Calculations on tetragonal Sr2CuO2Cl2 (I4/mmm) with RPBE (remark: it relaxed far from the starting structure) yield an average volume per atom of 22.6 Å3/atom. Measurements on it find a volume of 17.63 Å³/atom (diffraction).
With vdW-DF-cx, we obtain for hexagonal Nd3Ga3Ge2O10S3 (P-62c) an average volume per atom of 15.2 Å3/atom.
Calculations on monoclinic K2Mo3O10 (C2/c) with LDA yield an average volume per atom of 14.9 Å3/atom. In experiments on it, the volume is 16.02 Å³/atom (diffraction).
With AM05, we obtain for alpha-NbO2 an average volume per atom of 11.6 Å3/atom. In the lab, it shows a volume of 11.72 Å³/atom (diffraction).
With vdW-DF-cx, we obtain for tetragonal Ba2Cu3O4Cl2 (I4/mmm) an average volume per atom of 18.9 Å3/atom. As measured, it has a volume of 19.10 Å³/atom (diffraction).
Calculations on chalcopyrite CuInS2 with rVV10 yield an average volume per atom of 22.1 Å3/atom. Experiment gives it a volume of 21.20 Å³/atom (diffraction).
Calculations on rock-salt PbSe (Fm-3m) with SCAN yield an average volume per atom of 29.1 Å3/atom. Measurements on PbSe (Fm-3m) find a volume of 28.67 Å³/atom (298 K, diffraction).
With r²SCAN0, we obtain for monoclinic CuO an average volume per atom of 10.2 Å3/atom. Experimentally, CuO (C2/c) has a volume of 10.11 Å³/atom (diffraction).
Calculations on Mg48Si34O85(OH)62 (Pm) with HSE yield an average volume per atom of 10.2 Å3/atom.
With HSEsol, we obtain for C-type Dy2O3 an average volume per atom of 14.5 Å3/atom. As measured, it has a volume of 15.01 Å³/atom (diffraction).
With revPBE, we obtain for FeBr2 (P-3m1) (remark: it relaxed far from the starting structure) an average volume per atom of 36.0 Å3/atom. Measurements on it find a volume of 25.63 Å³/atom (293 K, diffraction).
With vdW-DF2, we obtain for Ni2TaAl (Fm-3m) an average volume per atom of 14.1 Å3/atom.